At the LDA level, orthorhombic ordered Mg₀.₅Zn₀.₅O (Ima2, No. 46) shows a cell volume per atom of 12.0 A^3/atom. According to PBEsol, Ba4HfZrTi2O12 (I4/mmm) has a directionally averaged hole effective mass (harmonic mean) of 1.199 m₀. According to PBE, tetragonal CdO₄Sn₂Zn (P4mm, No. 99) has a conduction-band effective mass of 0.24 m₀. According to PBEsol, monoclinic GaO₃Sc (Cm, No. 8) (+3.6% shear strain between [001] and [010]) has a conduction-band effective mass of 0.41 m₀. According to PBE, trigonal ordered MgS₀.₈₇₅Se₀.₁₂₅ (P3m1, No. 156) (+1% uniaxial strain along [1-100], other dimensions held) has a mean nearest-neighbour distance of 2.477 Å, a d_min(Mg–first shell) of 2.466 Å and a d_max from Mg to its first coordination shell of 2.602 Å. At the PBE level, tetragonal AsBaFe₂P (I4mm, No. 107) (+3% biaxial strain in the (110) plane) shows a cell volume per atom of 19.8 A^3/atom. When unstrained Hg2Pt (P4/mmm) is measured, the volume is 21.33 Å³/atom (diffraction). At the r2SCAN level, tetragonal Hg₂Pt (P4/mmm, No. 123) (-1.5% uniaxial strain along [110]) shows a cell volume per atom of 22.5 A^3/atom. As measured, unstrained NiMn (Pm-3m) has a volume of 13.23 Å³/atom (diffraction). According to MACE-MPA-0 (machine-learned potential), B2 NiMn (Pm-3m) (-3% uniaxial strain along [111]) has a cell volume per atom of 12.4 A^3/atom.